r2SCAN+U predicts that VGa₃O₆ (space group Ia3̄, #206) has a maximum local magnetic moment of 1.55 Bohr magnetons, a saturation magnetisation μ_0M_s of 0.00 T and a min(E_non-FM) − EFM of -4 meV per magnetic atom. r2SCAN+rVV10 predicts that MnHf₂ (space group I4/mcm, #140) has a maximum local magnetic moment of 2.92 Bohr magnetons, a saturation magnetisation μ_0M_s of 0.00 T, an unsigned degree of spin polarisation at EF of 0.00 % and a min(E_non-FM) − EFM of -77.9 meV per magnetic atom. r2SCAN gives FeB (space group Cmcm) a maximum local magnetic moment of 1.99 Bohr magnetons, a saturation magnetisation μ_0M_s of 1.39 T, an unsigned degree of spin polarisation at EF of 48 % and a min(E_non-FM) − EFM of 40 meV per magnetic atom. As measured, FeB (Pnma) has an ordered moment of 1.1 μB (for Fe, 4 K, magnetisation) and a saturation moment per atom of 0.56 μB (extrapolated to 0 K). r2SCAN+U predicts that Zn3MnFe8O16 (space group P-4m2) has a maximum local magnetic moment of 4.01 Bohr magnetons, a saturation magnetisation μ_0M_s of 0.00 T and a min(E_non-FM) − EFM of -64 meV per magnetic atom. r2SCAN predicts that Sc₄O (space group P2/m, #10) has a maximum local magnetic moment of 0.26 Bohr magnetons, a saturation magnetisation μ_0M_s of 0.00 T, an unsigned degree of spin polarisation at EF of 0.00 % and a min(E_non-FM) − EFM of -6 meV per magnetic atom. r2SCAN gives ordered Cs₀.₇₅Rb₀.₂₅O₂ (space group I4̄2m, #121) (remark: the magnetic order is undecided) a maximum local magnetic moment of 0.32 Bohr magnetons, a saturation magnetisation μ_0M_s of 0.00 T and a min(E_non-FM) − EFM of -1 meV per magnetic atom. r2SCAN gives InRu₃V₂ (space group P4/mmm, #123) (remark: the magnetic order is undecided) a maximum local magnetic moment of 0.42 Bohr magnetons, a saturation magnetisation μ_0M_s of 0.10 T, an unsigned degree of spin polarisation at EF of 51 % and a min(E_non-FM) − EFM of 1 meV per magnetic atom. r2SCAN predicts that GaCo₁₄Fe (space group Cmmm, #65) has a maximum local magnetic moment of 2.97 Bohr magnetons, a saturation magnetisation μ_0M_s of 1.90 T, an unsigned degree of spin polarisation at EF of 68 % and a min(E_non-FM) − EFM of 73 meV per magnetic atom.